Calculated properties

* RuTi6Te2 in P-62m: PET-OMat-S (machine-learned potential) G_VRH 34.87 GPa, E_VRH 94.83 GPa, elastic constant C11 156.2 GPa, elastic constant C12 95.30 GPa, elastic constant C13 93.07 GPa, elastic constant C33 141.4 GPa
* LiScSe2 in R3m: DFT-PBEsol frequency of the lowest Γ-point optical mode (negative values denote imaginary frequencies) 99.68 cm-1, ε∞ (isotropic average) 7.261, static refractive index n(0) averaged over directions 2.695, optical birefringence (extraordinary minus ordinary) -0.616
* Hf2SiN4 in P-3m1: DFT-PBEsol calculated bandgap energy 0.00 eV
* Ga6Ir2CeLa in Amm2: OFR2 D(E) averaged from about 0.4 eV below to about 0.4 eV above EF 1.128 states/eV per atom, alloy formation enthalpy from the I4mm parent compounds LaIrGa3 and CeIrGa3 5.383 meV atom⁻¹
* Hf2Nb2CN3 in Pmmm: DFT-PBEsol E_f -1.39 eV per atom
* BiNd2O2 in I4/mmm: PBEsol+SOC D(E) averaged from about 0.2 eV below to about 0.2 eV above EF 2.088 states/eV per atom, maximum atom-resolved spin moment 2.853 μ_B, largest magnitude of the atomic orbital moment μL 2.156 μ_B
* zinc diphosphide in I4_122: SOGGA electron effective mass 0.26 m_0
* Sc2YLa3Se3S3 in Cm: BEEF-vdW D(E) averaged from about 0.4 eV below to about 0.4 eV above EF 0.570 states/eV per atom
* Zn3Se2Te in C222: M11-L calculated bandgap energy 1.12 eV
* PtAu2 in Immm: HISS D(E) averaged from about 0.2 eV below to about 0.2 eV above EF 0.264 states/eV per atom, average vF 11.56 10⁵ m/s
* Sb2AlP2As in P-3m1: TM (remark: doubtful: it includes the strain energy of another functional's geometry) E_f -0.01 eV per atom
* L12 Ni3Mn in Pm-3m, ε_[110] = -1%, uniaxial: DFT-HSE06 mean atomic volume 11.5 Å^3/atom [observed: unstrained Ni3Mn (Pm-3m): volume 11.60 Å³/atom (diffraction)]
* Ta2Sr4O9 in P6_3/m, same cell size and shape as Ca4Ta2O9: DFT-PBEsol frequency of the lowest Γ-point optical mode (negative values denote imaginary frequencies) -38.85 cm-1
* Ga2Zr3Hf in Fmm2: DFT-PBEsol frequency of the lowest Γ-point optical mode (negative values denote imaginary frequencies) 81.73 cm-1, EPC constant λ 0.479, electron mean free path λ (300 K) 3.647 nm
* CoAl3Ca4O10 in C2: DFT-PBEsol E_f -2.78 eV per atom
* Al2Sc3N5 in R-3m, +3% equibiaxial strain in (0001): SCAN calculated bandgap energy 0.85 eV
* Au2CuAsTe4 in I-42m: DFT-r2SCAN D(E) averaged from about 0.2 eV below to about 0.2 eV above EF 0.450 states/eV per atom
* Zr2Lu3YP6 in Amm2, -1.5% equibiaxial strain in (010): DFT-r2SCAN lattice parameter a 5.374 Å, lattice constant b 5.476 Å, lattice constant c 16.10 Å, density 6.885 g/cc, average nearest-neighbor distance 2.655 Å, smallest first-neighbour distance of lutetium 2.662 Å
* TaHf3As in Pm-3m: vdW-DF mean atomic volume 24.0 Å^3/atom
* AlZr2 in I4/mcm: r2SCAN+SOC mean atomic volume 21.0 Å^3/atom
* GaTlSSe in P6_3mc, +2.4% equibiaxial strain in (0001): r2SCAN+D3(BJ) frequency of the lowest Γ-point optical mode (negative values denote imaginary frequencies) 17.68 cm-1
* Ga4InAs5 in I-4: DFT-r2SCAN density 5.362 g/cc, average nearest-neighbor distance 2.473 Å, lattice parameter a 9.092 Å, lattice constant c 5.757 Å, average As-site bond length (4 nearest neighbors) 2.493 Å
* Hg4S3Se in I4/mmm: mBEEF E_f 0.09 eV per atom
* Pt3Nb2 in I4/mmm: DFT-r2SCAN bulk modulus 244 GPa